DFT results

formula  space group  method  remark  result  experimental value
Cr4Fe2PtNi3  P4mm  r2SCAN  doubtful: it relaxed to a cell whose proportions differ from the given one's by over 8%  D(E) averaged from about 0.2 eV below to about 0.2 eV above EF 0.896 states/eV per atom; spin polarisation in the vicinity of the Fermi level 40.11 %; largest on-site spin moment 2.633 Bohr magnetons  -
argutite (GeO2)  -  optPBE-vdW  -  volume 9.8 Å³/atom  volume 9.23 Å³/atom (diffraction)